{"formula": "YNbO4", "sg": "P21", "case": "(100) surface, 15.3 Å film", "xc": "DFT-PBE", "remark": "doubtful: it includes the strain energy of another functional's geometry", "surface energy [J m⁻²]": 0.9}
{"formula": "RbLuSe2 (11-20) surface", "sg": "R-3m", "case": "4.2 Å film", "xc": "PBE+D3(BJ)", "ionization potential [eV]": 5.0}
{"formula": "CsSb2S4", "sg": "P-1", "case": "neutral vacancy on the sulfur sublattice (site 4 of 4), 28-atom cell", "xc": "PBE0", "theoretical largest spacing between adjacent energy levels near the Fermi level [eV]": 2.709, "theoretical HOMO-LUMO energy gap ΔEHL [eV]": 2.709, "observed": "undoped CsSb2S4 (P-1): optical gap 2.05 eV (at an unstated temperature)"}
{"formula": "MoSSe", "sg": "Imm2", "case": "two-dimensional structure, 1 layer", "xc": "PBE+D3(BJ)", "electron affinity χ [eV]": 3.9}
{"formula": "SrMn2P2", "sg": "P-3m1", "case": "(11-20) surface, 3.8 Å film", "xc": "MACE-MPA-0 (machine-learned potential)", "surface energy [J m⁻²]": 1.0}
{"formula": "TaWMo2P4", "sg": "Pmm2", "xc": "PET-OMAD-S (machine-learned potential)", "formation enthalpy [eV atom⁻¹]": -0.8}
{"formula": "In2C3N6", "sg": "R-3c", "xc": "DFT-r2SCAN", "remark": "doubtful: it includes the strain energy of another functional's geometry", "formation enthalpy [eV atom⁻¹]": -0.1}
{"formula": "InScSe3 (11-20) surface", "sg": "P63/mmc", "case": "6.5 Å film", "xc": "DFT-PBE", "ionization potential [eV]": 5.2}
{"formula": "Si5C", "sg": "I-4m2", "case": "boron at the carbon position, 1 in 5", "xc": "LAK", "remark": "doubtful", "electronic DOS in a window of about ±0.4 eV centered on the Fermi energy [states/eV per atom]": 0.130}
{"formula": "Ru2CoCuAl8", "sg": "P4/mmm", "xc": "PET-OMat-S (machine-learned potential)", "average volume per atom [A^3/atom]": 16}
{"formula": "ordered NbTe0.25S0.75Se", "case": "two-dimensional structure", "xc": "DFT-HSE06", "remark": "doubtful: this k-mesh is coarse for a metal", "workfunction [eV]": 4.8}
{"formula": "alpha-GeTe", "sg": "R3m", "case": "(11-20) surface, 8.4 Å film", "xc": "DFT-r2SCAN", "theoretical minimum direct energy gap [eV]": 0.928}
{"formula": "Y3ScGaInN6", "sg": "Cm", "xc": "DFT-PBEsol", "remark": "doubtful: the cell and its end members may not have kept one structure", "mixing enthalpy with respect to Cm Y3Sc2InN6 and Cm Y3Ga2InN6 [meV per atom]": 10.37}
{"formula": "SnSiGe8C2", "sg": "Cm", "xc": "DFT-PBEsol", "avg. NN distance (Sn) [Å]": 2.334, "avg. NN distance (Si) [Å]": 1.887}
{"formula": "Cu3Au-type CdPt3", "case": "lanthanum at the cadmium position, 1 in 8", "xc": "PET-OMat-S (machine-learned potential)", "substitutional energy [eV]": -2.2}
{"formula": "ordered Sn0.125Si0.875", "sg": "P-4m2", "case": "neutral antisite tin on the silicon sublattice (site 1 of 4), 32-atom cell, Si-rich", "xc": "DFT-PBEsol", "remark": "doubtful: it includes the strain energy of another functional's geometry", "defect formation energy [eV]": -0.2}
{"formula": "InGaAs2", "sg": "P3m1", "case": "(11-20) surface, 4.1 Å film", "xc": "DFT-PBEsol", "electron affinity χ [eV]": 3.8}
{"formula": "D019 Ti3In", "sg": "P63/mmc", "case": "(0001) surface, 7.1 Å film", "xc": "PET-OMAD-S (machine-learned potential)", "surface energy [J m⁻²]": 1.8}
{"formula": "WMoSTe3", "sg": "P3m1", "case": "Br substituting for S, 1 in 4", "xc": "DFT (LDA)", "remark": "doubtful: it includes the strain energy of another functional's geometry", "substitutional energy [eV]": 0.8}
{"formula": "LaRu2As2", "sg": "I4/mmm", "case": "neutral Ru interstitial, 25-atom cell", "xc": "DFT-r2SCAN", "electronic DOS in a window of about ±0.4 eV centered on the Fermi energy [states/eV per atom]": 0.452}
{"formula": "Fe2CoNi (110) surface", "sg": "P4/mmm", "case": "4.1 Å film", "xc": "PET-OMat-S (machine-learned potential)", "surface energy [J m⁻²]": 2.0}
{"formula": "PbSn4SeTe4", "sg": "Fmm2", "case": "antimony at the tellurium position (site 2 of 4), 1 in 12", "xc": "DFT-PBE", "remark": "doubtful", "substitutional energy [eV]": 1.1}
{"formula": "ordered CrCl1.5Br1.5", "case": "two-dimensional structure", "xc": "DFT-HSE06", "remark": "doubtful", "electron affinity χ [eV]": 4.3}
{"formula": "L10 FePt (110) surface", "sg": "P4/mmm", "case": "9.5 Å film", "xc": "DFT-PBEsol", "largest local spin magnetic moment μ_spin [μB]": 3.067}
{"formula": "CrCo2", "sg": "I4/mmm", "case": "(100) surface, 9.8 Å film", "xc": "MEAM (force field)", "surface energy [J m⁻²]": 2.0}
{"formula": "LiMg2Pt", "sg": "Fm-3m", "case": "(110) surface, 9.0 Å film", "xc": "DFT-r2SCAN", "workfunction [eV]": 3.9}
{"formula": "TiWO5", "sg": "Pmn21", "xc": "DFT-PBEsol", "wavenumber of the lowest-lying optical phonon at the Brillouin zone centre (negative if imaginary) [1/cm]": 23.48}
{"formula": "Bi2Te3", "sg": "R-3m", "case": "two-dimensional structure, 2 layers", "xc": "PBE+D3(BJ)", "electron affinity χ [eV]": 4.4, "observed": "Bi2Te3 (R-3m): electron affinity 5.2 eV"}
{"formula": "TiTaSi2", "sg": "P-6m2", "case": "neutral Ti vacancy, 36-atom cell, from the pure elements", "xc": "PET-MAD-S 1.6 (machine-learned potential)", "defect formation energy [eV]": 2.8}
{"formula": "ordered Sn0.25Si0.25Ge0.5", "sg": "R3m", "xc": "MACE-MPA-0 (machine-learned potential)", "average volume per atom [A^3/atom]": 25}
{"formula": "ordered In0.5Ga0.5Se", "sg": "P-3m1", "case": "two-dimensional structure, 4 layers", "xc": "MACE-MPA-0+D3(BJ) (machine-learned potential)", "cleaving energy [J m⁻²]": 0.3}
{"formula": "ordered Mo0.25W0.75Se1.5Te0.5", "case": "two-dimensional structure", "xc": "HSE06@PBE", "remark": "doubtful", "ionization potential [eV]": 5.0}